## Bi2Se3 (space group P21/m), -4.5% biaxial strain in the (100) plane, other dimensions held
r2SCAN meta-GGA results
lowest q = 0 optical phonon frequency ν_opt (minus sign if imaginary): 37.79 cm^-1

## YGa₂AlN₄ (space group Pmm2, No. 25)
DFT (PBEsol) results
cell volume per atom: 12.5 A^3/atom

## Nb2NiAl3 (space group P63/mmc)
r2SCAN+rVV10 results
heat of formation: -0.59 eV per atom

## GdIr₂Ga₂ (space group I4/mmm, No. 139), under uniaxial strain of +2% in the [001] direction, other dimensions fixed
DFT (PBEsol) results
net magnetic moment μ: 1.42 Bohr magnetons per atom

## Be₃ZnSe₄ (space group P-43m, No. 215), at a pressure of 4 GPa
DD-r2SCANH results
computed direct band gap: 3.910 eV

## SrPd2In5 (space group Immm)
r2SCAN meta-GGA results
elastic Debye temperature θ_D: 224.2 K

## CaSn₂Te₃ (space group P-3m1, No. 164)
TM results
direction-averaged hole mass m_h (harmonic mean): 0.128 m_e

## SiGeN₂O (space group P1, No. 1)
r2SCAN meta-GGA results
cell volume per atom: 12.2 A^3/atom

## CsRbK₂CuAs₂ (space group R3m, No. 160)
r2SCAN meta-GGA results
ρ_calc: 3.086 g/cc
mean nearest-neighbour (NN) spacing: 2.988 Å
a: 5.751 Å
unit cell dimension c: 28.74 Å
Cu-site bond length averaged over the 2 nearest neighbours: 2.242 Å

## ordered In₀.₆Ga₀.₄As (space group R3m, No. 160), under biaxial strain of -1.5% in the (0001) plane
SevenNet-l3i5 (machine-learned potential) results
lowest q = 0 optical phonon frequency ν_opt (minus sign if imaginary): 33.46 cm^-1

## Lu₂Sc₂InN₅ (space group R3m, No. 160)
DFT (PBEsol) results
remark: without LO-TO splitting
top zone-centre optical mode: 606 cm^-1

## SrPbF6 (space group R-3), +6.75% shear strain between [1-100] and [11-20]
HSE06 hybrid DFT results
computed VBM–CBM gap: 6.04 eV

## KAgAlGaS₄ (space group I-4, No. 82)
LAK results
computed VBM–CBM gap: 2.01 eV

## wurtzite-derived Mg₂PN₃
r2SCAN+D3(BJ) results
cell volume per atom: 10.6 A^3/atom
expt.: volume 10.87 Å³/atom (diffraction)

## Ca₂CuZn₆ (space group P-3m1, No. 164)
optB88-vdW results
cell volume per atom: 18.0 A^3/atom

## NaSe₃ (space group Imm2, No. 44)
SevenNet-0 (machine-learned potential) results
lowest q = 0 optical phonon frequency ν_opt (minus sign if imaginary): 34.52 cm^-1

## ZnPb₂Se₃ (space group P-3m1, No. 164)
HISS+SOC results
remark: doubtful: the gap is so narrow that the bands may be crossed or inverted
computed VBM–CBM gap: 0.14 eV

## CdSiN₂ (space group I-42d, No. 122), at a pressure of 6 GPa
r2SCAN meta-GGA results
remark: without LO-TO splitting
top zone-centre optical mode: 953 cm^-1

## ZnCd₂ (space group Fm-3m, No. 225)
AM05 results
cell volume per atom: 21.3 A^3/atom

## HgZn₃S₂Te₂ (space group R3m, No. 160)
PET-OMat-S (machine-learned potential) results
remark: without LO-TO splitting
top zone-centre optical mode: 306 cm^-1

## solid hydrogen peroxide (HO), at a pressure of 4 GPa
vdW-DF-cx results
cell volume per atom: 6.4 A^3/atom
expt.: HO (P41212) at ambient pressure: volume 8.24 Å³/atom (diffraction)

## TiWNiAl (space group F-43m, No. 216)
HSE06 hybrid DFT results
cell volume per atom: 14.1 A^3/atom

## MgZn₅ (space group R32, No. 155)
DFT (PBEsol) results
basal-plane ρ_e-ph at 300 K: 11.94 micro-ohm cm
phonon-limited resistivity along the c axis at 300 K: 6.818 micro-ohm cm
electron-phonon coupling parameter: 0.449
electron mean free path λ (300 K): 11.73 nm
expt.: MgZn5 (phase not stated): resistivity 23.697 μΩ cm (polycrystal, 313 K, electrical conductivity, deformed sample)

## Pt₂Pd₂Mg (space group Immm, No. 71)
DFT (PBEsol) results
density of states within about 0.2 eV of the Fermi energy: 1.004 states/eV per atom
VRH shear modulus G: 70.54 GPa
VRH-averaged elastic modulus E: 188.4 GPa
Poisson's ratio from the Hill-averaged bulk and shear moduli: 0.336
aggregate compressional wave velocity V_P: 4.525 km s⁻¹
speed of sound (shear waves, polycrystal): 2.249 km s⁻¹

## fluorite-type lanthanum dihydride
r2SCAN meta-GGA results
electron-phonon coupling parameter: 0.260
electron mean free path λ (300 K): 8.128 nm

## Au (space group Fm-3m), +1.5% uniaxial strain along [001]
HISS results
cell volume per atom: 17.5 A^3/atom
expt.: unstrained Au (Fm-3m): volume 16.96 Å³/atom (diffraction)

## Ta3P5 (space group Cmcm), +3% biaxial strain in the (010) plane
HSE06 hybrid DFT results
computed VBM–CBM gap: 0.00 eV

## Mg₂Zn₃S₃Te₂ (space group R3m, No. 160), under uniaxial strain of +2% in the [1-100] direction, other dimensions fixed
DFT (PBEsol) results
lowest q = 0 optical phonon frequency ν_opt (minus sign if imaginary): 27.68 cm^-1

## MgZn₂Se₃ (space group P-3m1, No. 164)
DFT (PBEsol) results
lowest q = 0 optical phonon frequency ν_opt (minus sign if imaginary): -45.87 cm^-1

## CsIrSe2 (space group R3m)
DFT (PBEsol) results
direction-averaged hole mass m_h (harmonic mean): 0.781 m_e
VRH shear modulus G: 34.12 GPa
VRH-averaged elastic modulus E: 86.78 GPa
C11: 130.7 GPa
C12: 47.99 GPa

## Hf₂TiTe₆ (space group P-3m1, No. 164), under biaxial strain of -1% in the (0001) plane
optB88-vdW results
density of states within about 0.2 eV of the Fermi energy: 0.381 states/eV per atom

## gray tin (tin), uniaxial strain ε = +1.6% along [001]
PET-OMat-S (machine-learned potential) results
strain energy per atom: 0.862 meV per atom
axial stress under uniaxial loading (tensile positive): 0.463 GPa